First-principles data

According to r²SCAN, In6P2Sb3As in Pmm2, #25 has a V/N of 31 Å^3/atom.
At the PBEsol level, ordered Zn0.5Cd0.5O in P4/mmm, #123 shows a V/N of 11 Å^3/atom.
At the rigid-ion Morse (force field) level, CoSnO3 (cobalt metastannate) in R3c, #161 (remark: not the ground state) shows a V/N of 11 Å^3/atom.
At the PBE level, Li7AgAuN3 in R3m, #160 shows a V/N of 12 Å^3/atom.
At the LDA level, Ni2In3 in P-3m1, #164 shows a V/N of 17 Å^3/atom. Experimentally, it has a volume of 17.65 Å³/atom (diffraction).
According to r²SCAN, ZrSnS4 in Imma, #74 has a V/N of 24 Å^3/atom.
According to PBEsol, ordered In0.5Al0.5Bi in Amm2, #38 has a V/N of 27 Å^3/atom.
At the PBEsol level, ordered Sn0.5Si0.5C in P-4m2, #115 shows a V/N of 13 Å^3/atom.
At the PET-OMat-S (machine-learned potential) level, Sn2GeSi in C2 shows a V/N of 29 Å^3/atom.
According to PBE, SnGe2SeTe2 in P3m1, #156 has a V/N of 28 Å^3/atom.
According to PBE+D3(BJ), Cd2SbPS6 in Cm has a V/N of 23 Å^3/atom.
According to MACE-MPA-0 (machine-learned potential), SnSi2Ge2 in Cm has a V/N of 24 Å^3/atom.
At the PBEsol level, Al2In2PAs3 in Pm shows a V/N of 25 Å^3/atom.
According to PET-OMat-S (machine-learned potential), IrCoGeSi in P21, #4 has a V/N of 13 Å^3/atom.
According to PBEsol, Li2TaNbO6 in R3 has a V/N of 11 Å^3/atom.
According to PBEsol, Zn3GaBN4 in Cc, #9 has a V/N of 12 Å^3/atom.
At the PBE level, InGa2Sb3 in Cm, #8 (remark: doubtful: it relaxed to a cell whose proportions differ from the given one's by over 8%) shows a V/N of 32 Å^3/atom.
At the PET-MAD-S 1.6+D3(BJ) (machine-learned potential) level, In4AlGaAs4Sb2 in C2, #5 shows a V/N of 28 Å^3/atom.
According to PBE, MgMn6Al2GaAs3 in P-6m2, #187 has a V/N of 14 Å^3/atom.
According to PBEsol, ScGa2Al3N6 in P1, #1 (remark: doubtful: it relaxed to a cell whose proportions differ from the given one's by over 8%) has a V/N of 11 Å^3/atom.
According to MACE-MPA-0 (machine-learned potential), TiNiGe2 in Pmn21 has a V/N of 15 Å^3/atom.
According to PBE, ilmenite-type magnesium metagermanate has a V/N of 10 Å^3/atom. In experiments on it, the volume is 9.67 Å³/atom (diffraction).
According to PET-OMat-S (machine-learned potential), umangite (Cu3Se2) has a V/N of 18 Å^3/atom. As measured, Cu3Se2 (P-421m) has a volume of 17.56 Å³/atom (diffraction).
At the PBE+D3(BJ) level, ordered Mo0.25W0.75S2 in R3m, #160 shows a V/N of 17 Å^3/atom.